First-principles data

Q: What does PBEsol give for an AuPt3(001) slab (space group C2/c, no. 15) (film thickness 9.1 Å)?
A: The mean nearest-neighbor separation is 2.745 Å, the height difference between the highest and lowest nuclei in the film is 7.173 Å and the closest atom–atom distance is 2.694 Å.

When Ti (P63/mmc) is measured, the volume is 17.66 Å³/atom (diffraction).
Q: What does MACE-MPA-0 (machine-learned potential) give for Ti (space group P6/mmm)?
A: The volume is 17 Å³ per atom.

Q: What does r2SCAN give for a NbO(110) slab (space group Pm-3m, no. 221) (film thickness 6.9 Å) (remark: doubtful: it includes the strain energy of another functional's geometry)?
A: The E_surf is 2.7 J/m^2.

Task: estimate the PBE result for a PdCo2Mn(110) slab (space group P4mm, no. 99) (film thickness 3.9 Å).
Answer: total magnetic moment per atom 2.0 Bohr magnetons per atom

Task: estimate the PBE result for NaIn2 (space group P6/mmm).
Answer: volume 27 Å³ per atom

Q: What does PBEsol give for a neutral In interstitial in zinc-blende InAs (space group F-43m) (32-atom cell, In-rich)?
A: The formation enthalpy is 2.5 eV.

Task: estimate the r2SCAN result for an Al2GaP3(010) slab (space group Imm2, no. 44) (film thickness 5.8 Å).
Answer: electron affinity (EA) 4.9 eV

Task: estimate the HSE03 result for TiSiC2 (space group R3m, no. 160).
Answer: calculated largest eigenvalue gap in the neighborhood of the Fermi level 1.938 eV and calculated energy separation between the highest filled and lowest empty states 1.938 eV

Task: estimate the r2SCAN result for Ti substituting for Nb in NbP2 (space group C2/m) (1 in 12).
Answer: a-axis lattice constant 8.861 Å, lattice constant b 3.273 Å, c 7.564 Å, mean dopant-site bond length (CN = 8) 2.585 Å and volume change per atom -0.447 %

Task: estimate the r2SCAN result for the (0001) surface of alpha-quartz BeF2 (space group P3121) (12.2 Å film).
Answer: E_surf 1.0 J/m^2

Experimentally, Au3In (Pmmn) has a volume of 17.98 Å³/atom (diffraction).
Task: estimate the PBEsol result for Au3In (space group Pmmn).
Answer: volume 18 Å³ per atom

Task: estimate the PBEsol result for a (001) film of SnO2 (about 8 Å thick, with Hf for the outermost Sn).
Answer: electron affinity (EA) 3.5 eV